DFT results

According to LDA, trigonal Zn2BeS2Se [P3m1, trigonal] (+3% biaxial strain in the (0001) plane, other dimensions held) has a calculated energy band gap of 1.68 eV.
According to HSE06@PBE, calcite lutetium orthoborate [R-3c, rhombohedral] has a calculated energy band gap of 7.15 eV.
At the PBE0 level, tetragonal CaSr2NSb [P4/mmm, tetragonal] shows a calculated energy band gap of 1.50 eV.
At the GW (G0W0 from PBE) level, trigonal Al2ScN3 [P3m1, trigonal] shows a calculated energy band gap of 4.07 eV.
When In0.75Al0.25P (alloy, P63mc) is measured, the band gap is 2.05 eV (nanostructure, 300 K, cathodoluminescence). At the HSE06@PBE level, tetragonal ordered In0.75Al0.25P [P-4m2, tetragonal] shows a calculated energy band gap of 1.89 eV.
According to PBEsol, rhombohedral AlBNAs [R3m, rhombohedral] (-3% uniaxial strain along [0001]) has a calculated energy band gap of 0.34 eV.
At the r2SCAN+D4 level, GaAlN2 [R-3m] shows a calculated energy band gap of 3.00 eV.
As measured, AlSb (F-43m) has a band gap of 1.6 eV. According to HSEsol, cubic aluminium antimonide [F-43m, cubic] has a calculated energy band gap of 1.78 eV.
Measurements on unstrained Li2O (Fm-3m) find a band gap of 8.0 eV. According to PBE, antifluorite lithia (+2.4% biaxial strain in the (111) plane) has a calculated energy band gap of 4.90 eV.
According to WC, beta-Pd3Mg [Pm-3m] has a calculated energy band gap of 0.00 eV.
According to HSE06@PBE, monoclinic BiMg2BaAs [C2/m, monoclinic] has a calculated energy band gap of 1.24 eV.
Experimentally, LiCl (Fm-3m) has a band gap of 9.5 eV (NaCl structure, approximate value). At the r2SCAN level, rock-salt lithium chloride shows a calculated energy band gap of 7.28 eV.
In experiments on CdCl2 (phase not stated), the band gap is 6.7 eV (35 K, approximate, onset of interband transition above exciton peak, reflectance). At the LDA level, orthorhombic cadmium(II) chloride [Pnnm, orthorhombic] shows a calculated energy band gap of 2.48 eV.
Measurements on MgSe (zinc blende, F-43m) find a band gap of 4.05 eV (300 K). At the GW (G0W0 from PBE) level, rock-salt magnesium selenide shows a calculated energy band gap of 2.97 eV.
According to GW (G0W0 from PBEsol), tetragonal lead titanium oxide [P4mm, tetragonal] (+2.25% biaxial strain in the (001) plane, other dimensions held) has a calculated energy band gap of 3.55 eV.
According to HSE06@PBE, tetragonal B2AlP2Sb [I-4m2, tetragonal] has a calculated energy band gap of 0.87 eV.